formula  symmetry  system  experiment  theory  remark  result
kotulskite (palladium monotelluride)  -  +2.4% uniaxial strain along [1-100]  unstrained PdTe (NiAs type, P63/mmc): band gap = 0 eV (a metal, no gap)  hybrid DFT (HSE06)  -  calculated band-gap energy 0.00 eV
ordered Ga<sub>0.25</sub>Al<sub>0.75</sub>As<sub>0.25</sub>Sb<sub>0.75</sub>  P3m1, #156  +2.4% uniaxial strain along [0001]  -  revM06  -  calculated direct band gap 1.630 eV; energy relative to the unstrained structure 4.456 meV atom⁻¹; applied uniaxial stress (σ > 0 for tension) 2.517 GPa
Zn<sub>6</sub>STe<sub>5</sub>  C222, #21  -  -  DFT-PBEsol  without LO-TO splitting  maximum zone-center phonon frequency (no LO-TO splitting) 276 cm⁻¹
ordered MnS<sub>0.8</sub>Se<sub>0.2</sub>  Cm, #8  on the lattice of Cd5S4Se  -  DFT (r2SCAN)  -  nearest-neighbor distance averaged over all atoms 2.549 Å; average Mn-site bond length (4 nearest neighbors) 2.568 Å
AlWZrC  P-3m1, #164  -  -  DFT (r2SCAN)  -  phonon-limited basal-plane resistivity at 300 K 24.29 μΩ-cm; c-axis resistivity due to electron-phonon scattering at 300 K 132.0 μΩ-cm; electron mean free path λ (300 K) 6.962 nm
Hf2SnSb3  P-4m2  +0.75% biaxial strain in the (100) plane  -  N12  -  density of states within about 0.2 eV of the Fermi energy 0.341 states/eV per atom; energy relative to the unstrained structure 1.205 meV atom⁻¹; average of the two in-plane principal stresses (tension taken as positive) 1.250 GPa
SBr  Aea2, #41  -  volume = 30.02 Å³/atom (diffraction)  r2SCAN+D3(BJ)  doubtful: it relaxed to a cell whose proportions differ from the given one's by over 8%  atomic volume 29.2 Å3/atom
Ti<sub>4</sub>GeC<sub>2</sub>P  P-6m2, #187  -  -  r2SCAN-L  -  calculated band-gap energy 0.00 eV
ZnMg<sub>2</sub>O<sub>3</sub>  I4/mmm, #139  at 16 GPa  -  hybrid DFT (HSE06)  -  calculated direct band gap 5.944 eV
Sn<sub>4</sub>Pd<sub>3</sub>  C2/m, #12  -  -  DFT (r2SCAN)  -  density of states within about 0.4 eV of the Fermi energy 0.355 states/eV per atom
wurtzite AlAs  P63mc  -  AlAs (zinc blende, F-43m): smallest direct gap = 2.9 eV (photoresponse of surface barrier contact)  PBEsol+SOC  -  calculated direct band gap 1.607 eV
ordered ZrTa<sub>0.5</sub>Nb<sub>0.5</sub>Ge  Immm, #71  -3% biaxial strain in the (001) plane  -  hybrid DFT (HSE06)  -  calculated band-gap energy 0.00 eV
PdRuZrSi<sub>2</sub>  I-4m2, #119  -  -  hybrid DFT (HSE06)  without LO-TO splitting  maximum zone-center phonon frequency (no LO-TO splitting) 532 cm⁻¹
In5P2As2Sb  I-4m2  -  -  DFT (r2SCAN)  -  Voigt–Reuss–Hill shear modulus 29.09 GPa; E<sub>Hill</sub> 74.79 GPa; c<sub>11</sub> 104.2 GPa; c<sub>12</sub> 25.28 GPa; c<sub>13</sub> 45.31 GPa
Ga<sub>2</sub>Ag<sub>3</sub>Dy  P6/mmm, #191  -  -  DFT (r2SCAN)  -  maximum atom-resolved spin moment 4.582 μB
ZrWSi<sub>2</sub>  P2<sub>1</sub>/m, #11  on the lattice of WTiSi2  -  hybrid DFT (HSE06)  -  density of states within about 0.2 eV of the Fermi energy 0.201 states/eV per atom